First-principles data

compound & symmetry & case & experiment & functional & remark & result \\
\hline
Co4RhNiAl6 & Imm2 & +0.5% uniaxial strain along [001] & - & HSE06 hybrid DFT & - & calculated E_gap 0.00 eV \\
Pd₆CoNi₂Sn₃ & C2/m, monoclinic & - & - & r2SCAN meta-GGA & - & ΔH_f -0.30 eV atom⁻¹ \\
PtSe₂ & P2₁/c, monoclinic & - & PtSe2 (1T, P-3m1): band gap 0.62 eV (film, bilayer, scanning tunneling spectroscopy) & HSE12 & - & calculated E_gap 2.18 eV \\
Cd₄ZnO₅ & R3m, rhombohedral & at a pressure of 2 GPa & Cd0.8Zn0.2O (alloy, Fm-3m): optical gap 2.52 eV (film, Optical gap) & PBEsol+D3 & - & calculated E_gap 0.00 eV \\
monoclinic Ga₂S₃ & Cc, monoclinic & [001], [010] shear strain component = +1.12% & - & PET-MAD-S 1.6+D3(BJ) (machine-learned potential) & - & strain energy per atom 0.229 meV per atom; shear component of the stress tensor 0.306 GPa \\
FeCl4 & I-42m & - & - & r2SCAN meta-GGA & - & DOS within ~0.2 eV of E_F 0.948 states/eV per atom; near-E_F spin polarization 99.96 %; largest atomic spin magnetic moment 3.421 μ_B \\
HfTi₃Se₈ & C2/m, monoclinic & +0.75% equibiaxial strain in (001) & - & r2SCAN meta-GGA & - & strain energy per atom 0.604 meV per atom; half-trace of the in-plane stress tensor (compression negative) 0.728 GPa \\
Zn2SnGeN4 & Pmn21 & +1.5% biaxial strain in the (010) plane & - & DFT (PBEsol) & - & atomic volume 12.5 Å3/atom \\
TaSe₂ & R3̄m, rhombohedral & +1.6% equibiaxial strain in (0001) & unstrained TaSe2 (P63/mmc): volume 21.75 Å³/atom (diffraction) & r2SCAN+D3(BJ) & - & atomic volume 23.0 Å3/atom \\
Li₂YbGdF₈ & I4̄, tetragonal & - & - & DFT (PBEsol) & 4f moments left out & largest atomic spin magnetic moment 6.798 μ_B \\
Sn5Ge10Pb & P3m1 & - & - & r2SCAN meta-GGA & - & density 5.722 g/cm³; nearest-neighbor distance averaged over all atoms 2.564 Å; length of lattice vector a 4.260 Å; c-axis lattice parameter 28.20 Å; average Pb-site bond length (4 nearest neighbors) 2.690 Å \\
AgIn₈Bi₂ & C2/m, monoclinic & -1.2% equibiaxial strain in (100) & - & vdW-DF-cx & - & DOS within ~0.4 eV of E_F 0.441 states/eV per atom \\
Fe₂Co₅Ni & I4/mmm, tetragonal & uniaxial [001] strain of -3%, laterally clamped & - & DFT (PBEsol) & - & nearest-neighbor distance averaged over all atoms 2.426 Å; distance from iron to the closest atom in its first coordination shell 2.426 Å; d_max from Fe to its first coordination shell 2.464 Å \\
Mg₂GeO₄ & C2/m, monoclinic & in the unit cell of Mg₂SnO₄ & Mg2GeO4 (spinel, Fd-3m): optical gap 5.1 eV (film, spectroscopic ellipsometry) & DFT (PBEsol) & doubtful: a control may not isolate what it is meant to, or may not be quite as described & calculated E_gap 2.55 eV \\
C₂H₁₂F₆N₂Si & C2/c, monoclinic & - & - & GW (G0W0@r2SCAN) & - & calculated E_gap 11.25 eV \\
Ca₂TeF₂ & P3̄m1, trigonal & - & - & r2SCAN meta-GGA & - & G_VRH 28.35 GPa; E_VRH 72.02 GPa; stiffness matrix element C11 74.30 GPa; stiffness matrix element C12 30.03 GPa; stiffness matrix element C13 39.71 GPa \\